First-principles data

| compound | space group | theory | volume [Å3/atom] | lab value |
|---|---|---|---|---|
| SrPoF6 | R-3 | PBEsol | 14 | - |
| GaMg₂Pd | P6₃/mmc | PBEsol | 18 | - |
| Ca₂IN | R-3m | r2SCAN+rVV10 | 22 | - |
| Mo₃Tc₄Zr | Im-3m | PBEsol | 15 | - |
| Zr6RuBi2 | P-62m | r2SCAN | 23 | - |
| A15 IrTi₃ | - | r2SCAN | 16 | volume 15.71 Å³/atom (diffraction) |
| AgRhS₂ | P-31m | r2SCAN | 19 | - |
| WOCl4 | I4 | rev-vdW-DF2 | 23 | volume 23.94 Å³/atom (diffraction) |
| B₂Rh₃Sr | P6/mmm | r2SCAN | 13 | - |
| LaSbTe | P4/nmm | r2SCAN+rVV10 | 31 | - |
| Li₃O₂Rb | C2/m | r2SCAN | 12 | - |
| AlBiO₆Sr₂ | R-3 | rev-vdW-DF2 | 13 | - |
| ZrP | Fm-3m | r2SCAN+rVV10 | 18 | volume 18.30 Å³/atom (diffraction) |
| BaIn₂Pt | Cmcm | r2SCAN | 27 | - |
| Cl₂Ge | Pnma | r2SCAN+rVV10 | 29 | - |
| Cl₆PaRb | R-3 | r2SCAN+rVV10 | 29 | - |